Simulation summary

According to r2SCAN+rVV10, the (110) facet of Ru2V3 (P4/mmm, no. 123) (8.4 Å thick layer) has a surface energy of 3.09 J/m². According to r2SCAN+D3(BJ)-ATM, the Ru_Cd defect in CdSiP2 (I-42d, no. 122) (1-in-8 replacement) has a substitution energy of 1.35 eV. According to r2SCAN, SnZnLa (P6_3/mmc, no. 194) has a density of states within about 0.4 eV of the Fermi level of 0.221 states/eV per atom. According to PET-OMat-S (machine-learned potential), CsRb4I5 (R-3m) (remark: without LO-TO splitting) has a highest zone-center phonon frequency of 87 cm⁻¹. At the PBEsol+DMFT level, the Ni_Co defect (next to 10 Co and 2 Pd) in PdCo8 (I4/mmm, no. 139) (1-in-24 replacement) shows a largest lasting moment of a d shell in the paramagnet of 0.914 μB and a largest instantaneous moment of a d shell of 1.655 μB. According to vdW-DF2, the neutral v_Y defect in RuYKH6 (F-43m, no. 216) (vs. pure elements, 72 atoms/cell) (remark: doubtful: it includes the strain energy of another functional's geometry) has a formation energy of 6.47 eV. At the HSE06 level, SnCdBeSiP4 (I-4, no. 82) shows a volume of 20.6 Å³ per atom. According to PBEsol+U, UKCsBr6 (F-43m, no. 216) (remark: doubtful) has a density of states within about 0.4 eV of the Fermi level of 0.467 states/eV per atom and a spin polarisation near the Fermi level of 100 %. At the MS-PBEl level, CaNi4Si6 (I-42m) shows a density of states within about 0.4 eV of the Fermi level of 0.335 states/eV per atom. At the PET-OMAD-S (machine-learned potential) level, Al8Ag (I4/mmm, no. 139) shows a volume of 16.3 Å³ per atom. At the HSE06 level, a neutral H interstitial in Sc6InN7 (R-3) (28-atom cell) shows a computed widest gap near the Fermi level of 1.665 eV and a computed gap between filled and empty levels of 0.000 eV. According to PBEsol, the neutral v_C defect (site 2 of 2) in Ge2Si3C3 (Amm2, no. 38) (vs. pure elements, 32 atoms/cell) has a formation energy of 1.01 eV. According to PET-OMAD-S (machine-learned potential), Cu4ScLa (P6/mmm, no. 191) (remark: doubtful: it relaxed to a cell whose proportions differ from the given one's by over 8%) has a formation energy of -0.15 eV per atom. At the HSE06 level, the (110) facet of OsSr2H6 (Fm-3m, no. 225) (10.7 Å thick layer) shows a computed band gap of 2.65 eV. As measured, VMoO5 (P4/n) has a = 6.608, c = 4.265 Å (diffraction). According to PBEsol, VMoO5 (P4/n) has a lattice constant a of 6.573 Å and a lattice constant c of 4.443 Å. According to HSE06, Mo5Ta3 (R3m, no. 160) has a density of states within about 0.4 eV of the Fermi level of 0.506 states/eV per atom. According to LDA, the F_O defect (2-fold site) in ZnP2O4H4 (Pmma, no. 51) (1-in-16 replacement) (remark: doubtful: it includes the strain energy of another functional's geometry) has a substitution energy of 2.46 eV. According to MACE-MPA-0 (machine-learned potential), the neutral v_Fe defect (site 1 of 3) in Co6Fe5Ge (Immm, no. 71) (vs. pure elements, 24 atoms/cell) has a formation energy of 1.74 eV. According to r2SCAN, TaPd5Zn4 (P4/mmm) has a density of states within about 0.4 eV of the Fermi level of 0.323 states/eV per atom. At the MACE-MPA-0 (machine-learned potential) level, the neutral H_i defect in TiHfGe2O8 (Imm2, no. 44) (vs. pure elements, 24 atoms/cell) shows a formation energy of -0.45 eV. When MoBaO4 (scheelite, I41/a) is measured, the optical gap is 4.47 eV (powder, ball-milled 30 min at 850 rpm, crystallite size 27 nm, UV-Vis absorption). According to HSE06, MoBaO4 (C2/c, no. 15) has a computed widest gap near the Fermi level of 5.553 eV and a computed gap between filled and empty levels of 5.553 eV. At the PET-OMat-S (machine-learned potential) level, Ni substituting for Co in MoIr2Co (Cmcm) (1 in 8) shows a substitution energy of 0.10 eV. At the PBEsol level, the (100) facet of ZnHgCdS3 (P2_1, no. 4) (18.1 Å thick layer) shows a surface energy of 0.33 J/m². According to PBEsol, Rh substituting for Si (site 1 of 2) in B3Si (Imma) (1 in 8) has a substitution energy of 1.53 eV. According to HSEsol, VWS3Se (Imm2, no. 44) has a largest spin moment on one atom of 1.146 μB. At the HSE06 level, the P_Te defect in HgCu2GeS3Te (Cm, no. 8) (1-in-4 replacement) shows a computed widest gap near the Fermi level of 0.865 eV. At the LDA level, the (010) surface of Sr3SiCl2 (Immm) (13.2 Å film) shows an ionization potential of 2.25 eV. At the r2SCAN level, TiCrIr6 (P4/mmm) shows a lattice constant a of 5.415 Å and a lattice constant c of 3.829 Å. According to HSE06, the Zr_Ti defect in Ruddlesden–Popper Ti2Sr3O7 (1-in-8 replacement) (remark: doubtful: it includes the strain energy of another functional's geometry) has a substitution energy of -0.11 eV. According to r2SCAN, the neutral v_Se defect in AuKSe2 (P4/mbm, no. 127) (supercell of 32 atoms) has a mean outward shift of the defect site's first shell of neighbours of -0.022 Å and a largest shift of a host atom of 0.134 Å. At the MS1 level, a free-standing 2D crystal of Mo2WO8 (P-3m1, no. 164) (2-layer-thick film) shows a work function of 5.89 eV. At the HSE06 level, the (110) facet of CoTa8 (I4/mmm, no. 139) (6.8 Å thick layer) shows a computed band gap of 0.00 eV.